crystal & space group & system & functional & remark & theoretical minimum direct band gap [eV] & observed \\
\hline
CsLaTe2 & R-3m & (11-20) surface, 9.4 Å film & DFT-PBEsol & - & 1.706 & - \\
tetragonal tin monosulfide(100) & I4/m, No. 87 & 16.6 Å film & DFT-HSE06 & - & 2.189 & bulk SnS (alpha-SnS, orthorhombic Pnma): smallest direct gap = 1.39 eV (single crystal, 27 K, spectroscopic ellipsometry) \\
rhombohedral Zn4CdS2Se3 & R3m, No. 160 & - & DFT-r2SCAN & - & 1.786 & - \\
PtSbAs & P213 & - & DFT-r2SCAN & doubtful: the gap is so narrow that the bands may be crossed or inverted & 0.669 & - \\
rhombohedral Ga4HgP4Se & R3m, No. 160 & - & HISS+SOC & - & 1.933 & - \\
monoclinic ordered LiBr0.5I0.5(010) & Cm, No. 8 & 4.3 Å film & r2SCAN+D3(BJ)-ATM & - & 5.558 & - \\
orthorhombic HgCd2Te3(010) & Imm2, No. 44 & 6.9 Å film & DFT-HSE06 & - & 1.844 & - \\
SbVO4 & P21/c & (001) surface, 5.2 Å film & DFT-PBEsol & not the ground state & 1.676 & - \\
TiSiC2 & P3m1 & (11-20) surface, 6.5 Å film & WC & - & 0.776 & - \\
MgCd2SSe2 & P3m1 & (11-20) surface, 7.8 Å film & HISS+SOC & - & 2.742 & - \\
orthorhombic MgBa2AsSb(100) & Cmc2_1, No. 36 & 4.7 Å film & HISS+SOC & - & 1.494 & - \\
tetragonal AuSrAs(110) & I4_1md, No. 109 & 7.7 Å film & DFT-HSE06 & - & 0.912 & - \\